Computed values

tetragonal Au2AgZn (space group P4mm, No. 99) by PET-MAD-S 1.6 (machine-learned potential) (remark: doubtful: it relaxed to a cell whose proportions differ from the given one's by over 8%) → formation enthalpy -0.08 eV/atom
rhombohedral Be2Zn3SSe4 (space group R3m, No. 160) by DFT (PBEsol) → computed VBM–CBM gap 1.89 eV
hexagonal BaRh3B2 (space group P6/mmm, No. 191) by DFT (PBEsol) (remark: without LO-TO splitting) → ω_max(Γ) 555 cm⁻¹
monoclinic LiHg2TlTe2Se2 (space group C2, No. 5) by MACE-MPA-0 (machine-learned potential) → bulk modulus K 28 GPa
monoclinic ScInNb2S8 (space group P2, No. 3) by HSE06 hybrid DFT → maximum zone-centre phonon frequency ω_max of the modelled cell 415.1 cm⁻¹
tetragonal caesium tin bromide (space group I4/mcm, No. 140) by HSE06 hybrid DFT → formation enthalpy -1.35 eV/atom
orthorhombic CdHg2S2Se (space group Cmc2_1, No. 36) by GAM → volume 29.3 Å³ per atom
rhombohedral lanthanum gallium oxide (space group R-3c, No. 167) by HSE06 hybrid DFT → computed minimum direct band gap 5.632 eV [experimental value: LaGaO3 (orthorhombic perovskite, Pnma): band gap 4.4 eV]
YTiPt (space group P4/nmm), on the lattice of YScPt by DFT (PBEsol) → basal-plane ρ_e-ph at 300 K 51.38 micro-ohm cm, phonon resistivity ρ_ph parallel to c at T = 300 K 101.3 micro-ohm cm, electron-phonon interaction constant lambda 0.539, electronic mean free path at T = 300 K 2.589 nm
orthorhombic Cd3MoN4 (space group Pmn2_1, No. 31) by DFT-LDA → effective mass of electrons 1.20 m0
LaTi2Ni (space group P4/mmm) by DFT (PBEsol) (remark: doubtful) → mean carrier speed at the Fermi energy 2.296 10⁵ m/s
orthorhombic Ba3SSe2 (space group Immm, No. 71) by DFT (PBEsol) → lowest zone-center optical phonon frequency (negative if imaginary) 69.30 cm⁻¹, orientationally averaged electronic relative permittivity ε_r,∞ 5.341, n_avg (long-wavelength limit, mean over directions) 2.311
tetragonal RhNiCuAl3 (space group P4mm, No. 99) by MACE-MPA-0 (machine-learned potential) → formation enthalpy -0.65 eV/atom
tetragonal Rh2Cu3 (space group I4/mmm, No. 139) by r2SCAN meta-GGA (remark: without LO-TO splitting) → ω_max(Γ) 246 cm⁻¹
hexagonal CaLu3 (space group P-6m2, No. 187) by HSE12s → density of states N(E) averaged over approximately E_F ± 0.2 eV 1.139 states/eV per atom, mean carrier speed at the Fermi energy 1.764 10⁵ m/s
CdSnGeZnO4 (space group Pm), +4.5% shear strain between [010] and [001] by MS-PBEl → computed minimum direct band gap 1.230 eV
monoclinic ordered Sn0.75Ge0.25S0.5Se1.5 (space group Pm, No. 6) by r²SCAN+D3(BJ) → mean nearest-neighbour (NN) distance of tin for a coordination number of 6 2.662 Å, mean nearest-neighbour (NN) distance of germanium for a coordination number of 6 2.571 Å
rhombohedral hafnium(IV) selenide (space group R-3m, No. 166), +3% (0001) biaxial strain by HSE06+D3 → volume 27.4 Å³ per atom
orthorhombic BaSrAlGe (space group Amm2, No. 38) by DFT (PBEsol) → Voigt-Reuss-Hill Poisson ratio ν_VRH 0.233, polycrystalline P-wave velocity 3.674 km s⁻¹, polycrystalline transverse sound velocity 2.169 km s⁻¹, elastic-constant Debye temperature T_D 225.0 K
trigonal SnGe2 (space group P-3m1, No. 164), +0.5% (0001) biaxial strain by r²SCAN+SOC → volume 27.0 Å³ per atom
WPtCu (space group P4/nmm) by PET-OMat-S (machine-learned potential) → bulk modulus K 216 GPa
SnSi9 (space group Imm2) by DFT (PBEsol) → formation enthalpy 0.05 eV/atom
tetragonal Zr2Al (space group I4/mcm, No. 140), uniaxial strain ε = +1.5% along [100] by HSE06 hybrid DFT → volume 21.1 Å³ per atom
Sn3CSi2 (space group Imm2) by r2SCAN meta-GGA → volume 24.3 Å³ per atom
ZrNi6Si4 (space group P-6m2) by r²SCAN+rVV10 → volume 11.9 Å³ per atom
tetragonal Y5In (space group P4/mmm, No. 123) by SevenNet-0 (machine-learned potential) (remark: without LO-TO splitting) → ω_max(Γ) 116 cm⁻¹
tetragonal ordered Sc0.8In0.2N (space group I4/m, No. 87) by GAM → formation enthalpy -0.87 eV/atom
rhombohedral Ba2AuSb (space group R-3m, No. 166) by PBEsol+D3 → computed VBM–CBM gap 0.51 eV
scheelite-type zirconium orthogermanate by DFT (PBEsol) (remark: without LO-TO splitting) → ω_max(Γ) 766 cm⁻¹ [experimental value: highest zone-centre phonon 802 cm⁻¹ (powder, Raman spectroscopy)]
hexagonal Fe3PbSn2 (space group P6/mmm, No. 191) by HSE06 hybrid DFT (remark: not the ground state) → net spin moment 1.40 Bohr magnetons per atom
In2AlNAs2 (space group P3m1) by HSE06 hybrid DFT → formation enthalpy -0.24 eV/atom
hexagonal calcium zinc oxysulfide (space group P6_3mc, No. 186), +1.5% axial strain along [11-20] at fixed cross-section by DFT (PBEsol) → static relative permittivity 11.4